Computed values

compound, space group, case, method, result, experiment
In2SnS, I-42d, (211) surface, r²SCAN+rVV10, surface energy per unit area 0.60 J/m^2, -
Y₂NpS₃ (yttrium neptunium sulfide), "P3̄m1, no. 164", -, r2SCAN meta-GGA, site magnetic moment (max.) 3.70 μ_B; Js 0.00 T; unsigned degree of spin polarisation at EF 0.00 %; energy by which FM order is favored over the best competing order -16 meV per magnetic atom, -
IrSbTe, "P2₁3, no. 198", -, r2SCAN meta-GGA, magnetic moment per atom 0.00 μ_B/atom, -
rhombohedral lanthanum ferrite, -, -, HSE06 hybrid DFT, E_f -2.73 eV/atom, LaFeO3 (Pnma): formation enthalpy = -1351 kJ/mol (compiled experimental thermochemistry)
ScMnGe₂ (scandium manganese germanide), "Pbam, no. 55", -, r2SCAN meta-GGA, V/N 16.7 A^3/atom, -
CaAg4Ga2, I4/mmm, -, derived from r²SCAN and from the RPA on the volume (on r²SCAN's orbitals), relative shrinkage in the random-phase approximation (RPA) 0.8 %, -
HfMoN₂ (hafnium molybdenum nitride), "Pnma, no. 62", -, HSE06 hybrid DFT, E_f -1.16 eV/atom, -
Hf₂Co₇ intermetallic, "Fmmm, no. 69", -, r2SCAN meta-GGA, E_f -0.20 eV/atom, -
Bi₈Se₃ (bismuth selenide), "R3̄m, no. 166", -, HSE06 with spin-orbit coupling, calculated band-gap energy 0.00 eV, -
KSi₃As₃, "Pbam, no. 55", -, r2SCAN meta-GGA, E_f -0.34 eV/atom, -
K4ZrTe4, P42/nmc, -, HSE06 hybrid DFT, calculated smallest direct gap 2.93 eV, -
NaWO3, Pm-3m, (211) surface, r2SCAN meta-GGA, surface energy per unit area 1.45 J/m^2, -